Simulation summary

Crystal & Space group & System & measured & Functional & Remark & net magnetic moment μ [μB per atom] \\
\hline
Mn3Al9P & P63/mmc & - & - & DFT-PBE & - & 0.12 \\
Cl$_2$Fe & C2/m & (001) plane strained biaxially by +1.5% & unstrained Cl2Fe (R-3m): saturation moment per atom 1.467 μB (single crystal, in a saturating field, 4.2 K, saturation magnetisation above the metamagnetic transition) & DFT-PBEsol & not the ground state & 0.00 \\